Computed values

According to r²SCAN, Cs2Cd3S4 (#72) has a net magnetization of 0.0 μB per atom. At the r2SCAN+U+rVV10 level, AgFeCl6 (#10) shows a maximum local magnetic moment of 4.05 μ_B, a spontaneous magnetization of 0.00 T and an energy of the lowest non-ferromagnetic order relative to the ferromagnetic state of -12 meV per magnetic atom. According to r²SCAN, Na2ZnGe (#63) has a calculated density of 3.35 g/cm3, an energy above the lowest-energy combination of other phases of -47 meV per atom and a density of states at the Fermi level of 0.06 per eV per atom. According to PBEsol+DMFT at 600 K, Sr2NiRhO6 (#87) (double counting: following, kelvin: 600) has a spectral weight on magnetic ions normalised to the total at the poorer edge of the DMFT energy gap, assigned 0 if there is no gap or a broad band sets it of 19 %. At the r²SCAN level, stannite-type Cu2MnSnSe4 shows a formation energy from the elements of -0.5 eV per atom. At the r²SCAN level, Ba2CrOsO6 (#186) shows a cell volume per atom of 13 Å3/atom. According to r²SCAN, NiAlSi (I4/mmm) has a cell volume per atom of 14 Å3/atom. At the r²SCAN level, Mn2Ru(CN)6 (#162) shows a calculated min. direct gap of 3.14 eV. At the r2SCAN+U level, Ba2MnTiO6 (#160) shows a calculated density of 5.99 g/cm3 and an energy above the lowest-energy combination of other phases of -4 meV per atom. According to r2SCAN+U, Li6Mn3Sn5O16 (#7) has a calculated density of 5.07 g/cm3 and an energy above the lowest-energy combination of other phases of 42 meV per atom. At the r2SCAN+rVV10 level, LiRhSe2 (#58) shows a formation energy from the elements of -0.7 eV per atom. At the r²SCAN level, Co7Ni (#194) shows a formation energy from the elements of 0.0 eV per atom. At the r2SCAN+rVV10 level, ThGeOTe2 (#166) shows a net magnetization of 0.0 μB per atom. According to r2SCAN+U, NaCo2MnO6 (#8) has a calculated density of 4.14 g/cm3 and an energy above the lowest-energy combination of other phases of 31 meV per atom. According to r2SCAN+U, VO2 (Im-3m) has a cell volume per atom of 27 Å3/atom. In experiments on VO2 (P21/c), the volume is 9.79 Å³/atom (diffraction). According to r2SCAN+rVV10, KMnP (#129) has a net magnetization of 0.0 μB per atom. According to r2SCAN+U+rVV10, Mn2AsBr (R-3m) has a net magnetization of 0.0 μB per atom. At the r²SCAN level, TaCuAlH (#129) shows a shear modulus of 50 GPa and an E of 136 GPa. At the r2SCAN+D3 level, CdHfTeO6 (#146) shows a formation energy from the elements of -2.1 eV per atom. At the r2SCAN+rVV10 level, Ta11W3Pt2Se2 (#99) shows a cell volume per atom of 18 Å3/atom. At the r²SCAN level, Cu2S (#63) shows a formation energy from the elements of -0.2 eV per atom. When Cu2S (orthorhombic) is measured, the formation enthalpy is -79 kJ/mol, or -0.273 eV/atom. At the r²SCAN level, Li2CrHO2 (Imm2) shows a calculated density of 3.34 g/cm3 and an E_coh of 4.18 eV per atom. At the GGA-PBE level, Ba3ClF5 (#38) shows a cell volume per atom of 20 Å3/atom. At the r²SCAN level, Na2Ti2Sb2O (#139) shows a calculated density of 4.65 g/cm3, an energy above the lowest-energy combination of other phases of -47 meV per atom, an E_coh of 4.03 eV per atom and a density of states at the Fermi level of 0.14 per eV per atom. According to GGA-PBE, Ca2AlF7 (Cc) has a calculated density of 3.09 g/cm3, an energy above the lowest-energy combination of other phases of 51 meV per atom and an E_coh of 5.26 eV per atom. At the GGA-PBE level, FeRhAs (#62) shows a calculated density of 9.50 g/cm3, an E_coh of 4.75 eV per atom and a density of states at the Fermi level of 0.68 per eV per atom. At the GGA-PBE level, RbVCl3 (#194) shows a cell volume per atom of 27 Å3/atom. Experimentally, it has a volume of 25.77 Å³/atom (diffraction). According to r2SCAN+rVV10, Cs2PdBr4 (#123) has a calculated density of 4.03 g/cm3, an energy above the lowest-energy combination of other phases of 21 meV per atom and an E_coh of 3.07 eV per atom. According to r²SCAN, Ca2LaO2(AsO4) (#36) has a formation energy from the elements of -2.9 eV per atom. At the r²SCAN level, FeGeP (#31) shows a maximum local magnetic moment of 0.99 μ_B, a spontaneous magnetization of 0.00 T, an absolute value of the spin polarization at EF of 0.0 % and an energy of the lowest non-ferromagnetic order relative to the ferromagnetic state of -9 meV per magnetic atom. At the r²SCAN level, Na2AgTl (#63) shows a net magnetization of 0.0 μB per atom. At the HSEsol level, CsMg4P3 (#38) shows a net magnetization of 0.0 μB per atom.